{"compound": "diamond-cubic Ge", "space_group": "Fd-3m", "lab value": "C11 = 128.9 GPa (cubic, single crystal), C12 = 48.26 GPa (diamond, single crystal, 298 K, adiabatic), C44 = 66.66 GPa (single crystal, 298 K)", "method": "DFT (PBE)", "C11 [GPa]": 103.6, "C12 [GPa]": 38.23, "C44 [GPa]": 51.06}
{"compound": "beta-GaTe", "system": "nanosheet, 3 ML", "method": "DFT (LDA)", "EA [eV]": 4.33}
{"compound": "Zr₂InC MAX phase", "system": "point defect Zrᵢ⁰, 32-atom supercell, referenced to the pure elements", "method": "DFT (r2SCAN)", "remark": "doubtful: it includes the strain energy of another functional's geometry", "defect formation energy [eV]": 4.46}
{"compound": "In₆Al (100) surface", "space_group": "C2/m", "system": "17.5 Å thick", "method": "DFT (r2SCAN)", "surface energy [J/m²]": 0.37}
{"compound": "LiScO2", "space_group": "P41212", "method": "rSCAN", "remark": "doubtful: it includes the strain energy of another functional's geometry", "formation energy from the elements [eV per atom]": -3.11}
{"compound": "TiSi₃O₈", "space_group": "Immm", "method": "PBE0", "remark": "doubtful: it includes the strain energy of another functional's geometry", "ΔE_mix vs. P42/mnm TiO₂ and P42/mnm SiO₂ [meV per atom]": 74.13}
{"compound": "Ni₆InSnBiSb", "space_group": "Pmm2", "method": "DFT (r2SCAN)", "remark": "doubtful: it includes the strain energy of another functional's geometry", "formation energy from the elements [eV per atom]": -0.03}
{"compound": "RuCuAl₂ (110) surface", "space_group": "Cmme", "system": "6.4 Å thick", "method": "MACE-MPA-0 (machine-learned potential)", "surface energy [J/m²]": 1.59}
{"compound": "WMoS₂Se₂", "space_group": "P-6m2", "lab value": "WMoS2Se2 (alloy, P63/mmc): optical gap = 1.74 eV (nanostructure, UV-Vis absorbance)", "method": "HSEsol", "calculated largest energy gap near the Fermi level [eV]": 1.358, "calculated occupied-unoccupied gap [eV]": 1.358}
{"compound": "TeO₂ (001) surface", "space_group": "P4₃2₁2", "system": "5.6 Å thick", "method": "PBE+D3(BJ)", "E_vac − E_VBM [eV]": 6.07}
{"compound": "Zr₂Ir (101) surface", "space_group": "I4/mcm", "system": "4.3 Å thick", "method": "DFT (LDA)", "vacuum work function [eV]": 3.86}
{"compound": "VTaC2", "space_group": "P4/mmm", "system": "(110) surface, 4.4 Å film", "method": "DFT (PBE)", "mean nearest-neighbor separation [Å]": 2.074, "film thickness (nucleus to nucleus) [Å]": 2.212, "minimum distance between any two atoms [Å]": 2.034}